According to LAK, SnSr2S3F2 [Pnma, orthorhombic] (using the r²SCAN-relaxed structure) has a calculated minimum direct energy gap of 2.85 eV.
In the lab, In4Te3 (Pnnm) shows a band gap of 0.48 eV (In4Se3 type, orthorhombic, direct). At the LC-ωPBE level, In4Te3 [Pnnm, orthorhombic] (using the r2SCAN-rVV10 relaxed structure) shows a calculated minimum direct energy gap of 4.09 eV.
At the PBE0 level, orthorhombic perovskite FeTbO3 (remark: 4f levels left out) shows a calculated minimum direct energy gap of 4.39 eV.
Experiment gives Ag5IO6 (R-3c) a band gap of 1.4 eV (optical). According to G0W0 from r2SCAN, Ag5IO6 [R-3c, rhombohedral] (using the r²SCAN-relaxed structure) has a calculated minimum direct energy gap of 1.15 eV.
At the an optimally tuned hybrid with spin-orbit coupling level, Ga3CuK2Se6 [C2/c, monoclinic] (using the r2SCAN-rVV10 relaxed structure) shows a calculated minimum direct energy gap of 3.08 eV.
At the B3LYP level, Bi3CsSe5 [Pnma, orthorhombic] shows a calculated minimum direct energy gap of 1.98 eV.
According to r2SCANh, double perovskite EuBa2SbO6 has a calculated minimum direct energy gap of 2.62 eV.
According to revPBE, SbSeI [Pnma, orthorhombic] (remark: it relaxed far from the starting structure) has a calculated minimum direct energy gap of 1.75 eV.
According to PBE0, N6H24Sb4S3O12F12 [P3, trigonal] (remark: it relaxed far from the starting structure) has a calculated minimum direct energy gap of 6.32 eV.
According to r2SCANh, orthorhombic ZnSiN2 [Pna2_1, orthorhombic] has a calculated minimum direct energy gap of 5.03 eV.
In the lab, Cu2Cs3I5 (Pnma) shows a band gap of 3.8 eV (single crystal). At the DFT (r2SCAN) level, Cu2Cs3I5 [Pnma, orthorhombic] shows a calculated minimum direct energy gap of 2.89 eV.
According to r2SCAN0, CdSb-type ZnSb (using the r²SCAN-relaxed structure) has a calculated minimum direct energy gap of 1.68 eV.